DFT results

compound  symmetry  system  functional  remark  result  measured
WV2C2  R-3m  on the lattice of TiV2C2  HSE06 hybrid DFT  without LO-TO splitting  top zone-centre optical mode 663 cm-1  -
InGaPSb  R3m  -  SevenNet-0 (machine-learned potential)  -  V/N 28.2 Å³ per atom  -
CuAlTe$_{2}$ (copper aluminum ditelluride)  R3m  -  r2SCAN meta-GGA  -  minimum optical phonon frequency ω$_{min}$ at the Γ point (imaginary modes negative) 42.90 cm-1  -
Na$_{3}$La$_{3}$S$_{3}$Te$_{2}$Se  Cm  -  DFT (PBEsol)  -  formation energy per atom -1.66 eV per atom  -
Co$_{2}$Fe$_{3}$  C2/m  +1.2% (001) biaxial strain  MEAM (force field)  -  V/N 11.7 Å³ per atom  -
GaAl$_{2}$B$_{2}$N$_{5}$  Imm2  -  DFT (PBEsol)  without LO-TO splitting  top zone-centre optical mode 983 cm-1  -
TaSi$_{4}$GeC$_{4}$  Cm  -  optB88-vdW  doubtful: it includes the strain energy of another functional's geometry  formation energy per atom 0.11 eV per atom  -
ramsdellite-type titanium dioxide  -  -1.2% (100) biaxial strain  DFT (PBEsol)  -  minimum optical phonon frequency ω$_{min}$ at the Γ point (imaginary modes negative) 46.80 cm-1; mean clamped-ion dielectric constant 6.339; long-wavelength refractive index n$_{∞}$ averaged over polarisation directions 2.518  unstrained TiO2 (phase not stated): refractive index = 2.7 (at 632 nm, 298 K); unstrained TiO2 (rutile, P42/mnm): electronic permittivity = 7.3 (square of refractive index)
Ga$_{7}$PSb$_{6}$  I$\bar{4}$m2  -  r2SCAN meta-GGA  -  minimum optical phonon frequency ω$_{min}$ at the Γ point (imaginary modes negative) 39.41 cm-1  -
KSrSCl  R3m  -  DFT-LDA  -  V/N 27.7 Å³ per atom  -
HP-bismuth oxide  -  -0.8% (10$\bar{1}$0) biaxial strain  CHGNet 0.3.0 (machine-learned potential)  -  V/N 16.7 Å³ per atom  unstrained Bi2O3 (P-421c): volume = 16.88 Å³/atom (diffraction)
Mg$_{5}$ZnO$_{6}$  P$\bar{3}$m1  +2.25% (0001) biaxial strain  r2SCAN meta-GGA  -  E$_{strain}$ 11.05 meV per atom; average in-plane normal stress (+ tensile, − compressive) 8.450 GPa  -
YAgSe$_{2}$  P2$_{1}$2$_{1}$2$_{1}$  -  vdW-DF2  -  formation energy per atom -1.28 eV per atom  -
InGa4AsBi4  R3m  -  DFT (PBEsol)  -  formation energy per atom 0.04 eV per atom  -
CsNa$_{2}$H$_{3}$  Immm  -  r2SCAN meta-GGA  without LO-TO splitting  top zone-centre optical mode 895 cm-1  -
La$_{2}$Ir$_{2}$Cu  Immm  -  PET-OMat-S (machine-learned potential)  -  polycrystalline shear modulus in the Voigt-Reuss-Hill approximation 25.09 GPa; Hill-averaged Young's modulus 69.87 GPa; ν$_{VRH}$ 0.392; v$_{L}$ (polycrystal) 3.566 km s⁻¹; S-wave velocity of the polycrystalline material 1.502 km s⁻¹; Debye temperature from elastic constants 181.4 K  -